In experiments on HgRhF6 (R-3), a = 5.133 Å (LiSbF6 type). We ran r2SCAN meta-GGA on HgRhF<sub>6</sub> [R-3] and found that its cell length a is 5.147 Å, its cell length c is 14.64 Å, its crystallographic density D<sub>x</sub> is 6.193 g/cm³ and its mean NN distance is 1.965 Å. We ran DFT (PBEsol) on TiFe<sub>4</sub>In [F-43m] (biaxially strained by +1.6% in the (111) plane) (remark: doubtful) and found that its cell length a is 6.790 Å, its crystallographic density D<sub>x</sub> is 8.196 g/cm³, its mean NN distance is 2.511 Å, its shortest In–neighbor distance in the first coordination shell is 2.785 Å, its maximum distance from In to its first-shell neighbors is 2.952 Å and its relative change in the (111) interplanar spacing is -1.120 %. We ran HSE06+D3 on C<sub>4</sub>H<sub>8</sub>N<sub>2</sub>O<sub>2</sub>Se [P-1] (biaxially strained by -0.5% in the (010) plane) and found that its cell length a is 5.867 Å, its lattice parameter b is 7.137 Å, its cell length c is 8.618 Å, its crystallographic density D<sub>x</sub> is 1.936 g/cm³, its mean NN distance is 1.168 Å and its shortest Se–neighbor distance in the first coordination shell is 1.889 Å. When InTa<sub>3</sub>Bi<sub>5</sub> [P6/mmm] is calculated with r2SCAN meta-GGA, the cell length a is 5.821 Å, the cell length c is 8.992 Å, the crystallographic density D<sub>x</sub> is 10.72 g/cm³, the mean NN distance is 3.066 Å, the shortest Bi–neighbor distance in the first coordination shell is 2.910 Å and the maximum distance from Bi to its first-shell neighbors is 3.361 Å. In experiments on Bi2GeO5 (Cmc21), a = 15.667, b = 5.493, c = 5.376 Å (diffraction, on the paper's own axes). We ran r2SCAN meta-GGA on Bi<sub>2</sub>GeO<sub>5</sub> [Cmc2<sub>1</sub>] (under uniaxial strain of -3.6% in the [010] direction) and found that its cell length a is 16.00 Å, its lattice parameter b is 5.322 Å, its cell length c is 5.412 Å, its crystallographic density D<sub>x</sub> is 8.224 g/cm³, its mean NN distance is 1.961 Å and its shortest O–neighbor distance in the first coordination shell is 1.734 Å. When C10H18Br2N4S2Sn (P-1) is measured, a = 8.641, b = 7.236, c = 7.337 Å (293 K, X-ray diffraction, on the paper's own axes). When C<sub>10</sub>H<sub>18</sub>Br<sub>2</sub>N<sub>4</sub>S<sub>2</sub>Sn [P-1] is calculated with r2SCAN+D3(BJ), the cell length a is 6.943 Å, the lattice parameter b is 7.254 Å, the cell length c is 8.606 Å, the crystallographic density D<sub>x</sub> is 2.155 g/cm³, the mean NN distance is 1.216 Å and the shortest C–neighbor distance in the first coordination shell is 1.074 Å. We ran HSE06 hybrid DFT on Ba<sub>2</sub>SrIn<sub>3</sub>Sn<sub>3</sub>H<sub>3</sub> [R3] and found that its cell length a is 8.199 Å, its cell length c is 16.14 Å, its crystallographic density D<sub>x</sub> is 5.650 g/cm³ and its mean NN distance is 2.362 Å. When WTi2Al3 [Amm2] (-2.4% uniaxial strain along [001]) is calculated with r2SCAN meta-GGA, the cell length a is 4.027 Å, the lattice parameter b is 3.826 Å, the cell length c is 12.12 Å, the crystallographic density D<sub>x</sub> is 6.414 g/cm³, the mean NN distance is 2.751 Å and the shortest W–neighbor distance in the first coordination shell is 2.734 Å. When ordered Mg<sub>0.2</sub>Hg<sub>0.2</sub>Zn<sub>0.6</sub>Se [Imm2] is calculated with HSE06 hybrid DFT, the cell length a is 4.119 Å, the lattice parameter b is 4.118 Å, the cell length c is 29.39 Å, the crystallographic density D<sub>x</sub> is 5.436 g/cm³ and the mean NN distance is 2.505 Å. We ran r2SCAN+rVV10 on ReCl6 [P-31m] (+1% biaxial strain in the (0001) plane) and found that its cell length a is 5.980 Å, its cell length c is 5.422 Å, its crystallographic density D<sub>x</sub> is 3.945 g/cm³, its mean NN distance is 2.285 Å, its shortest Re–neighbor distance in the first coordination shell is 2.285 Å and its maximum distance from Re to its first-shell neighbors is 2.285 Å. As measured, CaMoO4 (I41/a) has a = 5.227, c = 11.434 Å (scheelite, 303 K, X-ray powder diffraction) and a density of 4.35 g/cm³ (tetragonal, 298 K). When scheelite-type CaMoO4 [I41/a] is calculated with HSE06 hybrid DFT, the cell length a is 5.247 Å, the cell length c is 11.46 Å, the crystallographic density D<sub>x</sub> is 4.210 g/cm³, the mean NN distance is 1.881 Å, the shortest O–neighbor distance in the first coordination shell is 1.765 Å and the maximum distance from O to its first-shell neighbors is 1.765 Å. In the lab, ScP (Fm-3m) shows a density of 3.28 g/cm³ (X-ray). When ScP [P63/mmc] (started as NiAs type) is calculated with r2SCAN meta-GGA, the cell length a is 3.736 Å, the cell length c is 6.448 Å, the crystallographic density D<sub>x</sub> is 3.236 g/cm³, the mean NN distance is 2.693 Å and the min. NN distance for Sc is 2.693 Å. When ordered LaCuAl<sub>0.5</sub>Ga<sub>2.5</sub> [Amm2] (under uniaxial strain of +2.4% in the [001] direction) is calculated with r2SCAN meta-GGA, the cell length a is 6.020 Å, the lattice parameter b is 6.021 Å, the cell length c is 10.64 Å, the crystallographic density D<sub>x</sub> is 6.721 g/cm³, the mean NN distance is 2.602 Å and the shortest Al–neighbor distance in the first coordination shell is 2.451 Å. In experiments on unstrained La3Ni2O6 (I4/mmm), a = 3.969, c = 19.315 Å (298 K, diffraction). We ran r2SCAN meta-GGA on T′-type La326 (biaxially strained by +1.2% in the (001) plane) and found that its cell length a is 3.979 Å, its cell length c is 19.35 Å, its crystallographic density D<sub>x</sub> is 6.830 g/cm³, its mean NN distance is 2.178 Å, its shortest La–neighbor distance in the first coordination shell is 2.363 Å and its maximum distance from La to its first-shell neighbors is 2.562 Å. As measured, UCuAs2 (P4/nmm) has a density of 10.04 g/cm³ (tetragonal). We ran DFT (PBEsol) on UCuAs<sub>2</sub> [P4/nmm] and found that its cell length a is 3.905 Å, its cell length c is 9.324 Å, its crystallographic density D<sub>x</sub> is 10.54 g/cm³, its mean NN distance is 2.667 Å, its shortest As–neighbor distance in the first coordination shell is 2.501 Å and its maximum distance from As to its first-shell neighbors is 2.941 Å. When ZrTi<sub>2</sub>VC<sub>4</sub> [C2/m] (biaxially strained by -2.4% in the (001) plane) is calculated with r2SCAN meta-GGA, the cell length a is 10.03 Å, the lattice parameter b is 3.034 Å, the cell length c is 5.457 Å, the crystallographic density D<sub>x</sub> is 5.801 g/cm³, the mean NN distance is 2.125 Å and the shortest C–neighbor distance in the first coordination shell is 2.107 Å. When SnCN<sub>2</sub> [P6<sub>3</sub>/mmc] is calculated with r2SCAN meta-GGA, the cell length a is 3.891 Å, the cell length c is 10.02 Å, the crystallographic density D<sub>x</sub> is 4.013 g/cm³ and the mean NN distance is 1.570 Å. We ran DFT (PBEsol) on Rh<sub>8</sub>Co [I4/mmm] (remark: doubtful: the run may have ended in a false, metastable or unconverged electronic or spin state) and found that its cell length a is 7.956 Å, its cell length c is 3.748 Å, its crystallographic density D<sub>x</sub> is 12.35 g/cm³, its mean NN distance is 2.626 Å, its shortest Co–neighbor distance in the first coordination shell is 2.632 Å and its maximum distance from Co to its first-shell neighbors is 2.635 Å. When Zr<sub>4</sub>GaSi [I422] (at 6 GPa) is calculated with r2SCAN meta-GGA, the cell length a is 6.552 Å, the cell length c is 5.308 Å, the crystallographic density D<sub>x</sub> is 6.745 g/cm³, the mean NN distance is 2.759 Å, the shortest Si–neighbor distance in the first coordination shell is 2.654 Å and the maximum distance from Si to its first-shell neighbors is 2.811 Å. When MoF<sub>6</sub> (molybdenum hexafluoride) [P-31m] is calculated with HSE06+D3 (remark: doubtful: two programs disagree under rev-vdW-DF2), the cell length a is 5.070 Å and the cell length c is 4.790 Å. As measured, K2CuC2O6 (Fdd2) has a = 11.425, b = 17.658, c = 6.154 Å (diffraction, on the paper's own axes) and a density of 2.79 g/cm³ (single crystal). We ran r2SCAN meta-GGA on K<sub>2</sub>CuC<sub>2</sub>O<sub>6</sub> [Fdd2] and found that its cell length a is 11.37 Å, its lattice parameter b is 17.72 Å, its cell length c is 6.116 Å, its crystallographic density D<sub>x</sub> is 2.823 g/cm³, its mean NN distance is 1.595 Å and its shortest O–neighbor distance in the first coordination shell is 1.256 Å. Measurements on Xe (solid, Fm-3m) at ambient pressure find a density of 3.78 g/cm³ (solid, cryogenic). When Xe (xenon) [Im-3m] (at 1 GPa) is calculated with HSE06+D3, the cell length a is 4.804 Å, the crystallographic density D<sub>x</sub> is 3.933 g/cm³, the mean NN distance is 4.160 Å, the shortest Xe–neighbor distance in the first coordination shell is 4.160 Å, the maximum distance from Xe to its first-shell neighbors is 4.160 Å and the change in cell volume is -24.10 %. We ran r2SCAN+D3(BJ) on NbPt<sub>2</sub>S<sub>4</sub>Se<sub>2</sub> [C2/m] (at 4.5 GPa) and found that its cell length a is 17.91 Å, its lattice parameter b is 3.529 Å, its cell length c is 5.300 Å, its crystallographic density D<sub>x</sub> is 7.627 g/cm³, its mean NN distance is 2.416 Å and its shortest Pt–neighbor distance in the first coordination shell is 2.361 Å. We ran r2SCAN meta-GGA on Sn4Zn2S3Se3 [C2/m] (at 6 GPa) and found that its cell length a is 20.49 Å, its lattice parameter b is 3.897 Å, its cell length c is 6.763 Å, its crystallographic density D<sub>x</sub> is 6.116 g/cm³ and its mean NN distance is 2.703 Å.